{"formula": "KInS3", "sg": "No. 36", "xc": "PET-OMAD-S (machine-learned potential)", "average volume per atom [Å3/atom]": 24.8}
{"formula": "CaScCu2Pb2", "sg": "No. 164", "xc": "mBEEF", "average volume per atom [Å3/atom]": 22.2}
{"formula": "kyawthuite (SbBiO4)", "sg": "C2/c", "xc": "HSE", "average volume per atom [Å3/atom]": 13.4, "experiment": "volume = 12.86 Å³/atom (293 K, diffraction)"}
{"formula": "Ta3Ru", "sg": "No. 71", "xc": "r²SCAN", "average volume per atom [Å3/atom]": 16.8}
{"formula": "BaAg4La", "sg": "F-43m", "xc": "BEEF-vdW", "average volume per atom [Å3/atom]": 26.0}
{"formula": "Pt3Au2Cu", "sg": "P-3m1", "case": "-1.5% uniaxial strain along [1-100]", "xc": "HSE", "average volume per atom [Å3/atom]": 15.3}
{"formula": "LaSc2Ni", "sg": "No. 123", "xc": "BEEF-vdW", "average volume per atom [Å3/atom]": 23.1}
{"formula": "BaGa2Al4", "sg": "Cmmm", "xc": "HSE", "average volume per atom [Å3/atom]": 21.2}
{"formula": "CuO2F6", "sg": "No. 2", "case": "1 GPa", "xc": "r2SCAN+D3(BJ)", "average volume per atom [Å3/atom]": 11.4}
{"formula": "Pb2HfZrO6", "sg": "No. 146", "xc": "MACE-MPA-0 (machine-learned potential)", "remark": "doubtful: it relaxed to a cell whose proportions differ from the given one's by over 8%", "average volume per atom [Å3/atom]": 19.6}
{"formula": "3R-AgInO2", "case": "-2% strain applied along the [11-20] axis", "xc": "r²SCAN", "average volume per atom [Å3/atom]": 14.6, "experiment": "unstrained AgInO2 (R-3m): volume = 14.63 Å³/atom (diffraction)"}
{"formula": "Co6ZnGaSi4", "sg": "No. 191", "xc": "HSE12s", "remark": "doubtful", "average volume per atom [Å3/atom]": 14.9}
{"formula": "SrCaZnTe3", "sg": "No. 63", "xc": "r²SCAN", "average volume per atom [Å3/atom]": 32.2}
{"formula": "GeS2", "sg": "No. 43", "xc": "HSE12s", "average volume per atom [Å3/atom]": 28.6, "experiment": "volume = 24.82 Å³/atom (diffraction)"}
{"formula": "BaWAs3", "sg": "No. 12", "case": "1.5 GPa", "xc": "r²SCAN", "average volume per atom [Å3/atom]": 28.1}
{"formula": "NiSn", "sg": "No. 194", "xc": "HSE", "average volume per atom [Å3/atom]": 16.9, "experiment": "volume = 18.18 Å³/atom (diffraction)"}
{"formula": "Ba3Sc2ZrS7O2", "sg": "No. 12", "xc": "r²SCAN", "average volume per atom [Å3/atom]": 22.5}
{"formula": "KNa2Au3SbP", "sg": "No. 160", "xc": "GGA-PBEsol", "average volume per atom [Å3/atom]": 24.3}
{"formula": "Fe3MgSn2", "sg": "No. 191", "xc": "GGA-PBEsol", "average volume per atom [Å3/atom]": 17.0}
{"formula": "fluorite-type AuIn2", "case": "-0.75% strain applied along the [110] axis", "xc": "optB88-vdW", "average volume per atom [Å3/atom]": 25.3, "experiment": "unstrained AuIn2 (Fm-3m): volume = 22.91 Å³/atom (diffraction)"}
{"formula": "Cd2Zn2Se3Te", "sg": "C2", "xc": "MACE-MPA-0 (machine-learned potential)", "average volume per atom [Å3/atom]": 28.2}
{"formula": "TaGe2", "sg": "No. 70", "xc": "HSE", "average volume per atom [Å3/atom]": 16.1, "experiment": "TaGe2 (P6222): volume = 15.79 Å³/atom (diffraction)"}
{"formula": "Al2SSe2", "sg": "No. 12", "xc": "PET-MAD-S 1.6 (machine-learned potential)", "average volume per atom [Å3/atom]": 20.4}
{"formula": "BaCuAlSi2", "sg": "No. 119", "xc": "r²SCAN", "average volume per atom [Å3/atom]": 19.8}
{"formula": "Ga2GeS", "sg": "No. 166", "xc": "GGA-PBEsol", "average volume per atom [Å3/atom]": 18.0}
{"formula": "InAl2PAs2", "sg": "No. 119", "case": "-2% strain applied along the [110] axis", "xc": "TM", "average volume per atom [Å3/atom]": 23.3}
{"formula": "In4AlSb5", "sg": "No. 160", "xc": "BEEF-vdW", "average volume per atom [Å3/atom]": 35.9}
{"formula": "InSbSeTe2", "sg": "No. 12", "xc": "rVV10", "average volume per atom [Å3/atom]": 31.6}
{"formula": "Lu2ScInN4", "sg": "No. 123", "xc": "r²SCAN", "average volume per atom [Å3/atom]": 12.8}
{"formula": "CaCd3O4", "sg": "No. 47", "xc": "GGA-PBEsol", "average volume per atom [Å3/atom]": 13.0}
{"formula": "WCu3Al4", "sg": "Cmmm", "xc": "MACE-MPA-0 (machine-learned potential)", "average volume per atom [Å3/atom]": 13.6}
{"formula": "Ti3CuZn2", "sg": "P4mm", "xc": "DFT-LDA", "average volume per atom [Å3/atom]": 14.1}